DFT results

Crystal & Space group & Functional & Remark & Volume [Å3/atom] & measured \\
\hline
alpha-BeO$_{4}$S & - & vdW-DF3-opt2 & - & 11.5 & volume 11.59 Å³/atom (diffraction) \\
rocksalt NZr & - & MACE-MPA-0 (a learned potential that was trained on PBE), at its own relaxed structure and not DFT's & - & 12.2 & volume 11.99 Å³/atom (diffraction) \\
orthorhombic BaEr$_{2}$O$_{5}$Zn & Pnma & DFT-PBE & - & 13.8 & volume 13.61 Å³/atom (diffraction) \\
tephroite (Mn$_{2}$O$_{4}$Si) & - & optB88-vdW & - & 11.6 & volume 11.62 Å³/atom (diffraction) \\
tetragonal AgHf & P4/nmm & HSEsol & - & 19.0 & - \\
orthorhombic O$_{21}$Pb$_{4}$Se$_{6}$V$_{2}$ & Fdd2 & SCAN & - & 15.1 & volume 15.07 Å³/atom (296 K, diffraction) \\
cubic Laves phase Al$_{2}$Y & - & DFT-PBE & - & 20.4 & - \\
FeI2 & P-3m1 & B3LYP & it relaxed far from the starting structure & 49.9 & - \\
KInS2 & C2/c & optB88-vdW & - & 28.3 & volume 27.91 Å³/atom (diffraction) \\
elpasolite BiCl$_{6}$Cs$_{2}$Na & - & HSE06+D3 & - & 31.1 & volume 31.87 Å³/atom (298 K, diffraction) \\
α-C$_{2}$SiTi$_{3}$ & - & optB86b-vdW & - & 11.9 & volume 12.06 Å³/atom (diffraction) \\
lawsonite (CaAl$_{2}$Si$_{2}$O$_{7}$(OH)$_{2}$·H$_{2}$O) & Cmcm & B3LYP & - & 9.1 & volume 8.88 Å³/atom (295 K, diffraction) \\